At the r2SCAN+rVV10 level, HgGaI (P3m1) shows a V/N of 31 Å3/atom.

At the DFT (r2SCAN) level, CaPt2Ge (Cmcm) shows a V/N of 18 Å3/atom.

According to DFT (r2SCAN), V7Fe6B8 (P6/m) has a V/N of 9 Å3/atom.

At the r2SCAN+rVV10 level, SrCu2F8 (C2/m, no. 12) shows a V/N of 14 Å3/atom.

At the DFT (r2SCAN) level, Mg8RuCu2 (Immm, no. 71) shows a V/N of 18 Å3/atom.

According to r2SCAN+rVV10, C8H4CuN2O4 (Pnma, no. 62) has a V/N of 10 Å3/atom.

According to r2SCAN+U, K2NpCl6 (C2/m, no. 12) has a V/N of 31 Å3/atom.

At the r2SCAN+rVV10 level, CuS6Br2 (P-1) shows a V/N of 23 Å3/atom.

According to r2SCAN+rVV10, KPuSe4 (P4/nbm, no. 125) has a V/N of 27 Å3/atom.

According to r2SCAN+rVV10, LiTlHgS2 (C2/m, no. 12) has a V/N of 24 Å3/atom.

At the DFT (r2SCAN) level, Ba3MgSn2O9 (P-3m1, no. 164) shows a V/N of 14 Å3/atom.

According to DFT (r2SCAN), K3Na2TeO6 (C2/m, no. 12) has a V/N of 15 Å3/atom.

According to DFT (r2SCAN), CePa8 (I4/mmm, no. 139) has a V/N of 25 Å3/atom.

According to r2SCAN+U, Fe11InO16 (Cmcm, no. 63) has a V/N of 11 Å3/atom.

According to DFT (r2SCAN), MoPt2 (Cmcm, no. 63) has a V/N of 15 Å3/atom. Experimentally, MoPt2 (Immm) has a volume of 15.06 Å³/atom (diffraction).

At the r2SCAN+rVV10 level, Tl2NpBr6 (P-31m) shows a V/N of 39 Å3/atom.